First-principles data

formula, space group, lab value, theory, result
trigonal ScZr2Ru3, P-3m1, -, r²SCAN, wavelength of the dip in reflectivity 480 nm; reflectance at the dip minimum 46 %
BaAg3Si, P4/nmm, -, r²SCAN, volume-normalised absorption cross-section of a small spherical particle in water over 400–700 nm 22 μm²/μm³; volume-normalised absorption cross-section of a small spherical particle in water over 700–1350 nm 6.4 μm²/μm³
triclinic C3H7O2N, P-1, volume 9.91 Å³/atom (diffraction), r2SCAN+rVV10, volume 8.7 Å³ per atom
tetragonal MgPdPt2B, P4/mmm, -, r²SCAN, real part of the dielectric function at 633 nm 2.2; imaginary part of the relative permittivity at 633 nm 27
monoclinic TeO3, C2/m, -, r2SCAN+rVV10 shifted to the HSE06 gap, photon energy at which the direct absorption coefficient reaches 1 μm⁻¹ 4.18 eV; theoretical absorption edge offset above Eg 0.25 eV; photon energy at which the direct absorption coefficient reaches 10 μm⁻¹ 5.03 eV; α at 589 nm (direct transitions only) 0.00 per μm; maximum theoretical PV efficiency for a 0.5-micrometer-thick absorber (direct absorption only) 0.0 %
tetragonal Ca2MgGa3Al4, P-4m2, -, r²SCAN, mean Bader charge on calcium atoms 1.37 e; mean Bader charge on magnesium atoms 1.46 e; mean Bader charge on gallium atoms -1.96 e; mean Bader charge on aluminum atoms 0.42 e
PuSeF, P21/m, -, r²SCAN, energy above the ground-state hull 41 meV atom⁻¹; atomization energy per atom 5.12 eV atom⁻¹; D_calc 7.75 g/cm³; spin-orbit-corrected formation energy per atom -2.872 eV atom⁻¹
monoclinic Fe2CrSe4, Cm, -, HSE06, theoretical bandgap 0.78 eV
orthorhombic Y2Pd2In, Cmmm, -, r²SCAN, zz component of the Y electric-field-gradient tensor in its principal axis system 1.91 ×10²¹ V/m²; asymmetry parameter of the electric field gradient at Y 0.62; zz component of the Pd electric-field-gradient tensor in its principal axis system -14.6 ×10²¹ V/m²; asymmetry parameter of the electric field gradient at Pd 0.88; size of the Pd NMR quadrupolar coupling CQ 233 MHz; maximum palladium nuclear quadrupole resonance (NQR) frequency 62.8 MHz
SrMg5P4, P-3m1, -, r2SCAN shifted to the HSE06 gap, long-wavelength refractive index 2.72; ε∞ 7.40; real refractive index (589 nm) 3.00; optical anisotropy Δn in the long-wavelength limit 0.070; birefringence at 589 nm 0.122; photon energy at which the direct absorption coefficient reaches 1 μm⁻¹ 2.75 eV
C8H16N2O3, P-1, -, r2SCAN+rVV10, energy above the ground-state hull 88 meV atom⁻¹; atomization energy per atom 4.43 eV atom⁻¹; D_calc 1.37 g/cm³
LiPdIO6, P-31c, -, r²SCAN, "electron density-of-states effective mass 9.8 m_0; effective density of states in the conduction band at room temperature 7.7e+20 cm^-3; energy separation to the next conduction band 0.00 eV; hole effective mass 3.6 m_0; m*_DOS,h 10 m_0; VB effective density of states at room temperature 8.3e+20 cm^-3"
ε-Mn4N, -, -, r²SCAN, interband imaginary permittivity ε″ at 3 eV 14; interband imaginary permittivity ε″ at 5 eV 8.0
orthorhombic ScTi2In, Ama2, -, r²SCAN, mean Bader charge on scandium atoms 1.23 e; mean Bader charge on titanium atoms 0.35 e; mean Bader charge on indium atoms -1.93 e
AuIn6Ge2, P-62m, -, r²SCAN, electronic density of states N(EF) with SO coupling 0.38 per eV per atom
orthorhombic La3Ni3Zn, Cmcm, -, r²SCAN, 450 nm reflectance 58 %; 550 nm reflectance 57 %; 633 nm reflectance 56 %; 650 nm reflectance 57 %
rhombohedral Pd3CuSb8, R-3, -, r²SCAN, theoretical Eg^SOC 0.00 eV
Ba3FeNb2O9, C2/m, -, r2SCAN+U shifted to the HSE06 gap, theoretical absorption edge offset above Eg 0.42 eV; photon energy at which the direct absorption coefficient reaches 10 μm⁻¹ 4.46 eV; α at 589 nm (direct transitions only) 0.0066 per μm; maximum theoretical PV efficiency for a 0.5-micrometer-thick absorber (direct absorption only) 12.7 %
orthorhombic Al2GeO4F2, Pnma, -, r2SCAN with spin–orbit coupling, magnitude of the valence-band spin splitting 0.00 meV; valence-band spin-splitting coefficient α 0.00 eV Å; conduction-band spin splitting Δc 0.00 meV; conduction band spin splitting parameter αc 0.00 eV Å
orthorhombic Sr5Pt4, Pnma, -, r²SCAN, heat of formation -0.85 eV atom⁻¹
monoclinic BaLa4S5, C2/m, -, r2SCAN+rVV10, interband imaginary permittivity ε″ at 3 eV 1.6; interband imaginary permittivity ε″ at 5 eV 3.8
tetragonal La3ScMg4, P4/mmm, -, r²SCAN, La 5d orbital occupancy per atom 2.8; occupied La 5d band center relative to the Fermi level -1.13 eV; La 4f orbital occupancy per atom 0.1; occupied La 4f band center relative to the Fermi level -0.66 eV; Sc 3d orbital occupancy per atom 2.0; occupied Sc 3d band center relative to the Fermi level -0.92 eV
tetragonal CuAuAl, I4mm, -, r²SCAN, Cu 3d orbital occupancy per atom 9.8; occupied Cu 3d band center relative to the Fermi level -3.30 eV; Au 5d orbital occupancy per atom 9.6; occupied Au 5d band center relative to the Fermi level -5.66 eV; Al 3p orbital occupancy per atom 2.5; occupied Al 3p band center relative to the Fermi level -4.51 eV
orthorhombic UBrF2, Cmcm, -, r2SCAN+U, mean Bader charge on uranium atoms 2.32 e; mean Bader charge on bromine atoms -0.70 e; mean Bader charge on fluorine atoms -0.81 e